First-principles data

ordered Hf0.5Zr0.5GeO4 (I-4, no. 82), neutral vacant germanium site (site 1 of 2), 24-atom simulation cell | r²SCAN | cell spin magnetic moment 4 μB | maximum spin magnetic moment on a single atom 0.759 μB
SrF2 (Pnma) | PET-MAD-S 1.6+D3(BJ) (machine-learned potential) | atomic volume 14.6 Å^3/atom [observed: SrF2 (Fm-3m): volume 15.54 Å³/atom (diffraction)]
alpha-quartz GeO2 (P3221), (0001) surface, 11.4 Å film | HSE06@PBE | computed VBM–CBM gap 5.47 eV [observed: bulk GeO2 (hexagonal, quartz type, P3121): band gap 6.6 eV]
GaBP2 (P3m1, no. 156), substitutional germanium on the gallium site, 1 out of 9 | GGA-PBEsol | lattice parameter a 3.485 Å | c 5.914 Å | avg. dopant–NN distance (4 neighbors) 2.281 Å | volume change per atom -0.047 %
B2 FeAl (110) surface, 4.0-Å-thick slab | GGA-PBEsol | DOS spin polarization near E_F -48.56 % | maximum spin magnetic moment on a single atom 2.067 μB
ordered In0.4Al0.6P0.4As0.6 (11-20) surface (R3m, no. 160), 6.2-Å-thick slab | GGA-PBE | surface energy per unit area 0.65 J m-2
Ni2TlSe2 (101) surface (I4/mmm, no. 139), 11.0-Å-thick slab | MACE-MPA-0 (machine-learned potential) | surface energy per unit area 0.22 J m-2
WMoS3Se (P3m1), Fe substituting for Mo, 1 in 4 | r²SCAN (remark: doubtful: it includes the strain energy of another functional's geometry) | substitutional energy 2.90 eV
ordered Sn0.5Ge0.5O2 (010) surface (Cmmm, no. 65), 6.6-Å-thick slab | GGA-PBEsol | surface energy per unit area 0.99 J m-2
Bi2InSbTe6 (Cm, no. 8) | PBE+D3(BJ) | atomic volume 32.4 Å^3/atom
delafossite PdCoO2 (R-3m), (11-20) surface, 8.6 Å film | PW91 | near-Fermi-level density of states (DOS, window half-width ≈ 0.2 eV) 0.486 states/eV per atom
ZnSiN2 (11-20) surface (R3m, no. 160), 6.1-Å-thick slab | GGA-PBEsol | conduction band minimum below the vacuum level 4.25 eV